DFT results

PBE+D3(BJ) predicts that the point defect Li(Zn) (site 2 of 2) in Zn₂CdMgO₄ (space group Pm) (1 out of 8) (remark: doubtful) has a total magnetic moment per cell of 0.001 μB and a maximum local spin moment of 0.000 μB.
r2SCAN gives the (010) surface of TiNb2N3 (space group Cmcm) (7.6 Å film) a specific surface energy of 2.2 J/m^2.
PBEsol predicts that the neutral point defect v(Ag) in Ga₂CuAgSe₄ (space group I4̄) (32-site supercell, all Δμ = 0 relative to the elemental phases) has a formation energy of 0.5 eV.
MACE-MPA-0 (machine-learned potential) predicts that FeMgO₂ (space group R3̄m) (remark: without LO-TO splitting) has a highest optical phonon frequency at Γ of 499 cm^-1.
HSE06@PBE gives GaAl5N6 (space group P31m) a calculated largest gap near E_F of 5.176 eV and a calculated E_LUMO − E_HOMO of 5.176 eV.
LDA gives Sn substituting for Al in GaAlAs2 (space group Pmn21) (1 in 8) (remark: doubtful: it includes the strain energy of another functional's geometry) a substitutional energy of 1.8 eV.
PBEsol predicts that a film, in (111) orientation, of FeNi₃ (~10 Å thick) has a net magnetic moment μ of 1.3 Bohr magnetons per atom.
LDA gives Cu substituting for Ni in half-Heusler ZrNiSn (space group F-43m) (12.5% Cu) (remark: doubtful) a total magnetic moment per cell of 0.008 μB and a maximum local spin moment of 0.001 μB.
PBE predicts that a nanosheet of PtSnS₄ (space group C2/m) (2 layers thick) has an electron affinity of 5.1 eV.
GW (G₀W₀@PBE) gives alpha-quartz GeO₂ (space group P3₂21) a calculated VBM–CBM gap of 5.6 eV. Experimentally, it has a band gap of 6.6 eV (hexagonal, quartz type).
PBE+D3 gives a neutral Ca-on-La antisite in Ca3La3Pb2 (space group R-3m) (32-atom cell) a DOS within ~0.4 eV of E_F of 0.816 states/eV per atom.
r2SCAN gives the point defect Nb(Sn) in PtSnS₂Se₂ (space group P3m1) (1 out of 4) (remark: doubtful: the moment doesn't fit the electron count, so bands are partly filled on this k-mesh) a total magnetic moment per cell of 0.556 μB and a maximum local spin moment of 0.282 μB.
MACE-MPA-0 (machine-learned potential) gives LaB2O4Br (space group P-1) a Debye temperature from elastic wave velocities of 376.7 K.
PBEsol predicts that ilmenite-type MgGeO3 (space group R-3) has a unit-cell edge length a of 4.970 Å, a lattice parameter c of 13.79 Å, a D_calc of 4.894 g cm⁻³, a mean nearest-neighbour distance of 1.910 Å and a minimum atomic pair distance r_min of 1.881 Å. In the lab, MgGeO3 (R-3) shows a = 4.932, c = 13.723 Å (ilmenite, 40 K, X-ray powder diffraction) and a density of 4.97 g/cm³ (ilmenite).
optB86b-vdW predicts that a nanosheet of 2H-SnS₂ (space group P3̄m1) (3 layers thick) has an electron affinity of 5.4 eV. Experimentally, SnS2 (P-3m1) has an electron affinity of 4.24 eV.
HSE06 gives the (010) face of In₂BrI (space group Amm2) (11.6 Å thick film) an E_vac − E_VBM of 5.1 eV.
PBE+D3(BJ) gives a neutral F vacancy in rutile MgF2 (space group P42/mnm) (24-atom cell, F-rich) (remark: doubtful: a missing or small moment may come from starting with too little spin, or none) a formation energy of 7.6 eV.
r2SCAN predicts that the (10-10) surface of CoNi2Si6 (space group P-3m1) (6.6 Å film) has a calculated VBM–CBM gap of 0.0 eV.
PBE gives the (101̄0) face of WAs (space group P6₃mc) (10.5 Å thick film) a WF of 4.4 eV.
PBE gives the (0001) surface of Li5Sn2 (space group R-3m) (13.2 Å film) a DOS within ~0.2 eV of E_F of 0.478 states/eV per atom.
PBE predicts that the neutral point defect v(C) (site 3 of 4) in Ta₃Ti₃C₄N₂ (space group P4mm) (48-site supercell) has an average outward displacement of the defect's nearest neighbors of 0.090 Å and a maximum host-atom displacement of 0.127 Å.
PBEsol predicts that the (11-20) surface of CsKPtCl3Br3 (space group R3m) (15.0 Å film) has an E_vac − E_VBM of 6.5 eV.
RPBE predicts that the (001) surface of PdSeS (space group P21/c) (8.5 Å film) (remark: doubtful: it includes the strain energy of another functional's geometry) has a specific surface energy of 0.4 J/m^2.
r2SCAN+rVV10 gives the (100) face of rutile WO₂ (space group P4₂/mnm) (12.4 Å thick film) a DOS within ~0.2 eV of E_F of 0.320 states/eV per atom.
revPBE predicts that B2 CoFe (space group Pm3̄m) has a calculated VBM–CBM gap of 0.0 eV. Experimentally, CoFe (phase not stated) has a band gap of 0 eV (metallic, no gap).
PBEsol gives the (100) face of NiPtSi₂ (space group Pmn2₁) (3.5 Å thick film) a specific surface energy of 1.9 J/m^2.
rev-vdW-DF2 predicts that a film, in (112̄0) orientation, of BaSi₂ (~10 Å thick) has a DOS within ~0.2 eV of E_F of 0.310 states/eV per atom.
HSE06@PBE predicts that the (110) face of MgO (space group F4̄3m) (8.0 Å thick film) has a calculated VBM–CBM gap of 4.5 eV. As measured, bulk MgO (phase not stated) has a band gap of 7.8 eV (bulk value, approximate).
LDA gives the (101̄0) face of RbC₈ (space group P6/mmm) (12.8 Å thick film) a mean nearest-neighbour distance of 1.593 Å, an extent of the slab's atomic coordinates along the surface normal of 13.51 Å and a minimum atomic pair distance r_min of 1.418 Å.
r2SCAN+rVV10 predicts that the (010) face of C54 TiGe₂ (space group Fddd) (6.4 Å thick film) has a DOS within ~0.2 eV of E_F of 0.455 states/eV per atom.
PBEsol predicts that the point defect P(Si) (site 5 of 5) in Ge₃Si₅ (space group P1) (1 out of 20) has a unit-cell edge length a of 3.945 Å, a lattice parameter b of 6.308 Å, a lattice parameter c of 7.345 Å, an average distance from the impurity site to the 4 nearest atoms of 2.337 Å and a relative change in volume per atom of -0.570 %.
SevenNet-l3i5 (machine-learned potential) gives the (100) face of NiRu₂Si₆ (space group Immm) (7.7 Å thick film) a specific surface energy of 1.4 J/m^2.